First-principles data

HSE06@PBE run on LuPO4 [P6222] finished: calculated energy band gap = 7.2 eV [expt.: LuPO4 (I41/amd): optical gap = 8.6 eV (host exciton creation energy)]
PBE run on GaP [P63mc], on the lattice of GaAs finished: calculated energy band gap = 0.9 eV [expt.: GaP (wurtzite, P63mc): band gap = 2.13 eV (nanostructure, 4 K)]
PBE run on FeGaO₃ [R32] (remark: not the ground state) finished: calculated energy band gap = 0.0 eV [expt.: FeGaO3 (orthorhombic Pna21): band gap = 2.2 eV (powder, 300 K, UV-vis diffuse reflectance)]
HSE03 run on Ge₃N₂P₂ [P2₁/m] finished: calculated energy band gap = 0.7 eV
WC run on BaCaSi4 [P2/m], on the lattice of BaSrSi4 finished: calculated energy band gap = 0.0 eV
PBE run on Hf3VSi8 [C222] finished: calculated energy band gap = 0.0 eV
PBE run on RhCo [Pm] finished: calculated energy band gap = 0.0 eV
GW (G0W0@PBE) run on LiCl [I4/mmm] finished: calculated energy band gap = 8.2 eV [expt.: LiCl (rock salt, Fm-3m): band gap = 9.4 eV (mostly low-temperature values)]